{"formula": "ZrHf3CN3", "sg": "Pmm2, no. 25", "xc": "r2SCAN meta-GGA", "electron-phonon coupling parameter": 0.648, "conduction-electron mean free path at 300 K [nm]": 6.308}
{"formula": "ZrBa6Se6S2", "sg": "I4/mmm, no. 139", "xc": "PET-OMAD-S+D3(BJ) (machine-learned potential)", "cell volume per atom [A^3/atom]": 33.5}
{"formula": "Li5CuO4", "sg": "C2/m", "case": "-1.5% biaxial strain in the (100) plane, other dimensions held", "xc": "r2SCAN meta-GGA", "strain energy [meV atom⁻¹]": 2.871, "average in-plane normal stress (+ tensile, − compressive) [GPa]": -3.388}
{"formula": "CdCa2TeO6", "sg": "R3, no. 146", "xc": "RPA@r2SCAN", "formation enthalpy [eV atom⁻¹]": -2.18}
{"formula": "β-TeO3", "case": "+2.4% biaxial strain in the (0001) plane, other dimensions held", "xc": "HSE06 hybrid DFT", "calculated electronic band gap [eV]": 2.60, "experiment": "unstrained TeO3 (VF3-type rhombohedral (phase I, beta-TeO3), R-3c): band gap = 3.25 eV (powder)"}
{"formula": "Pt2Nb", "sg": "P6/mmm, no. 191", "case": "at 12 GPa", "xc": "PBEsol+DMFT", "maximum long-time d-shell magnetic moment in the paramagnetic phase [μ_B]": 0.130, "maximum short-time (τ = 0) d-shell moment [μ_B]": 1.731, "mass enhancement m*/m": 1.047}
{"formula": "SnCuTa", "sg": "P63/mmc, no. 194", "xc": "HSE06 hybrid DFT", "formation enthalpy [eV atom⁻¹]": 0.12}
{"formula": "AgO", "sg": "P42/mmc, no. 131", "xc": "HSE06 hybrid DFT", "cell volume per atom [A^3/atom]": 14.6, "experiment": "AgO (C2/c): volume = 13.31 Å³/atom (diffraction)"}
{"formula": "Sc3S2", "sg": "R-3m, no. 166", "case": "-1.2% uniaxial strain along [0001]", "xc": "r2SCAN meta-GGA", "electron-phonon resistivity at 300 K [μΩ·cm]": 88.4}
{"formula": "YZrPtPd", "sg": "F-43m", "xc": "MACE-MPA-0 (machine-learned potential)", "formation enthalpy [eV atom⁻¹]": -0.86}
{"formula": "MgZnO2", "sg": "R-3m", "case": "+1.6% uniaxial strain along [0001], other dimensions held", "xc": "MVS", "calculated direct gap Eg,dir [eV]": 3.079, "experiment": "MgZnO2 (alloy, P63mc): band gap = 4.5 eV (film)"}
{"formula": "Ag3LiGe2O6", "sg": "P21, no. 4", "xc": "SevenNet-0 (machine-learned potential)", "remark": "doubtful: the cell and its end members may not have kept one structure", "formation energy referenced to the P212121 phases of Ag2GeO3 and Li2GeO3 [meV atom⁻¹]": 4.845}